Calculated properties

PET-OMat-S (machine-learned potential) gives ZrTiWC (P-6m2) (remark: without LO-TO splitting) a maximum zone-center phonon frequency (no LO-TO splitting) of 613 cm-1.
PET-OMat-S (machine-learned potential) predicts that KFeHf₂O₆ (Pmmm) (remark: without LO-TO splitting) has a maximum zone-center phonon frequency (no LO-TO splitting) of 710 cm-1.
DFT (PBE) gives SrCdF₄ (P4/mmm) (remark: without LO-TO splitting) a maximum zone-center phonon frequency (no LO-TO splitting) of 363 cm-1.
DFT (PBE) gives ordered TiSi₀.₅Ge₀.₅ (P2/m) ((001) in-plane biaxial strain of +1.5%) (remark: without LO-TO splitting) a maximum zone-center phonon frequency (no LO-TO splitting) of 324 cm-1.
PBE+D3(BJ) gives a sheet of Sb2S3 (remark: without LO-TO splitting) a maximum zone-center phonon frequency (no LO-TO splitting) of 292 cm-1.
r2SCAN+rVV10 gives aluminium phosphide (P6₃/mmc) (remark: without LO-TO splitting) a maximum zone-center phonon frequency (no LO-TO splitting) of 548 cm-1.
PBEsol+D3(BJ) gives Cs₄SeS₄ (P-43m) (remark: without LO-TO splitting) a maximum zone-center phonon frequency (no LO-TO splitting) of 288 cm-1.
Stillinger-Weber (force field) gives HgZnSSe (R3m) (remark: without LO-TO splitting) a maximum zone-center phonon frequency (no LO-TO splitting) of 408 cm-1.
Experimentally, unstrained GaAs (F-43m) has a highest zone-centre phonon of 267.5 cm⁻¹ (zone-centre TO phonon). DFT (PBE) gives zinc-blende gallium(III) arsenide (F-43m) (uniaxial [110] strain of +3%) (remark: without LO-TO splitting) a maximum zone-center phonon frequency (no LO-TO splitting) of 250 cm-1.
PBE+D3(BJ) predicts that CsCl-type AuCd (remark: without LO-TO splitting) has a maximum zone-center phonon frequency (no LO-TO splitting) of 127 cm-1.
PET-OMat-S (machine-learned potential) predicts that CuPt-ordered In₀.₅Ga₀.₅Sb (uniaxial [11-20] strain of +1%) (remark: without LO-TO splitting) has a maximum zone-center phonon frequency (no LO-TO splitting) of 192 cm-1.
PET-OMat-S (machine-learned potential) predicts that ordered Ge₀.₅Si₀.₅O₂ (F-43m) (under 5 GPa) (remark: without LO-TO splitting) has a maximum zone-center phonon frequency (no LO-TO splitting) of 1190 cm-1.